Simulation summary

Zr2PdPt3Al2 [P3m1, No. 156] | HISS | volume 16.9 Å³ per atom
KLi2Sb [Fm-3m, No. 225] | HSE06 hybrid DFT | volume 23.2 Å³ per atom
ZrHf2B6 [P6/mmm, No. 191] | r2SCAN meta-GGA | bulk modulus 256 GPa
ZrIrP [P-62m, No. 189] | r2SCAN meta-GGA | volume 15.5 Å³ per atom
K2BaMo2O8 [R-3m], -1% uniaxial strain along [1-100] | r2SCAN meta-GGA | energy relative to the unstrained cell 0.217 meV/atom | uniaxial stress, positive in tension -0.393 GPa
ZrTi2CuIn2 [I4/mmm, No. 139] | BEEF-vdW | volume 18.8 Å³ per atom
MnPd2PtO6 [Cmmm, No. 65] | HSE06 hybrid DFT (remark: doubtful) | calculated band gap 0.28 eV
ZrNb2C2 [Immm, No. 71] | r2SCAN meta-GGA | formation energy -0.79 eV per atom
MgZnSe2 [R3m], at 6 GPa | r2SCAN meta-GGA | change in volume -8.402 %
Y2AgCu3 [P4mm, No. 99] | HSE06 hybrid DFT (remark: doubtful: it includes the strain energy of another functional's geometry) | formation energy -0.22 eV per atom
Ti6SeO5 [P-62m, No. 189] | N12 | volume 10.5 Å³ per atom
Ba3Hf2O7 [I4/mmm], -0.75% biaxial strain in the (100) plane | PET-OMat-S (machine-learned potential) | volume 16.0 Å³ per atom
AlBN2 [Pm, No. 6], +3.6% equibiaxial strain in (100) | r2SCAN+rVV10 | lattice constant a 3.131 Å | lattice constant b 2.882 Å | lattice constant c 4.587 Å | density 2.768 g/cm³ | mean distance to the nearest neighbour 1.541 Å | shortest distance from B to its first shell of neighbours 1.364 Å
LaCuC2 [Cmcm, No. 63] | PET-OMat-S (machine-learned potential) | lowest optical phonon at the zone centre (negative if imaginary) -209.0 cm⁻¹
CaAgZn2Al [Imm2, No. 44] | DFT (PBEsol) | lowest optical phonon at the zone centre (negative if imaginary) 88.55 cm⁻¹
2H-VTe2 | r2SCAN+rVV10+SOC | magnetic moment 0.35 μB per atom
Ba2AuO2Cl [R-3m, No. 166], +2% equibiaxial strain in (11-20) | r2SCAN meta-GGA | lattice constant c 29.57 Å | density 5.623 g/cm³ | mean distance to the nearest neighbour 2.419 Å | shortest distance from Cl to its first shell of neighbours 3.358 Å | longest distance from Cl to its first shell of neighbours 3.885 Å | strain normal to the (11-20) plane -1.953 %
MgTiRhGa [F-43m] | DFT-LDA | formation energy -0.56 eV per atom
RbBiSeTe [R3m, No. 160] | PET-MAD-S 1.6 (machine-learned potential) | elastic constant C44 19.44 GPa | Poisson's ratio (Hill average) 0.271 | longitudinal speed of sound in a polycrystal 2.941 km/s | transverse speed of sound in a polycrystal 1.649 km/s | elastic Debye temperature 165.8 K
ZrHfSe2Te2 [P2/m] | r2SCAN+D3(BJ) | volume 28.3 Å³ per atom
rock-salt RbI [Fm-3m, No. 225] | DFT (PBEsol) | calculated smallest direct gap 3.786 eV; vs observed: optical gap = 5.7 eV (lowest absorption peak)
15R-SiC [R3m], +1.6% uniaxial strain along [11-20], other dimensions held | DFT (PBEsol) (remark: without LO-TO splitting) | highest zone-center phonon 913 cm⁻¹; vs observed: unstrained SiC (15R, R3m): highest zone-centre phonon = 965 cm⁻¹ (Raman)
La2SSe2 [Immm, No. 71] | r2SCAN meta-GGA | density 4.597 g/cm³ | mean distance to the nearest neighbour 2.968 Å | lattice constant a 4.268 Å | lattice constant b 5.894 Å | lattice constant c 13.44 Å | mean distance from the La site to its 6 nearest neighbours 2.980 Å
SnMoS4 [Cm] | r2SCAN+rVV10 | lattice constant a 11.94 Å | lattice constant b 3.375 Å | lattice constant c 6.192 Å | density 4.620 g/cm³ | mean distance to the nearest neighbour 2.448 Å | β of the conventional cell 98.93 °
GaIn4P2As3 [Imm2], +1% biaxial strain in the (001) plane | SevenNet-l3i5+D3(BJ) (machine-learned potential) | energy relative to the unstrained cell 1.446 meV/atom | mean in-plane stress, positive in tension 0.874 GPa
CsBr3 [R-3m] | r2SCAN+rVV10+SOC | volume 36.0 Å³ per atom
VZrCrRu [P4mm], on the lattice of TaZrCrRu | DFT (PBEsol) | density of states within about 0.2 eV of the Fermi level 0.795 states/eV per atom | mean Fermi velocity 3.393 10⁵ m/s | spin polarisation near the Fermi level -20.55 % | largest spin moment on one atom 0.830 μB
V6Mo3MnCr2 [Cmmm] | vdW-DF-C09 (remark: doubtful: it includes the strain energy of another functional's geometry) | energy of mixing from V2MoCr and V2MoMn in the P4/mmm structure -5.909 meV/atom
Ti4AuIn3 [P4/mmm, No. 123], keeping the Zr4AuIn3 lattice | optB88-vdW | density of states within about 0.2 eV of the Fermi level 1.105 states/eV per atom
Ag2ZnSiS2TeSe [P1, No. 1] | DFT-LDA | hole mass (harmonic mean over directions) 0.843 m_e
spinel ZnIn2O4 [Fd-3m, No. 227] | TASK | calculated band gap 2.89 eV
Sn2Pb3Si3 [Cmm2, No. 35] | PET-MAD-S 1.6 (machine-learned potential) | shear modulus (Hill average) 19.66 GPa | Young's modulus (Hill average) 51.81 GPa | Poisson's ratio (Hill average) 0.318 | longitudinal speed of sound in a polycrystal 3.417 km/s | transverse speed of sound in a polycrystal 1.766 km/s | elastic Debye temperature 187.2 K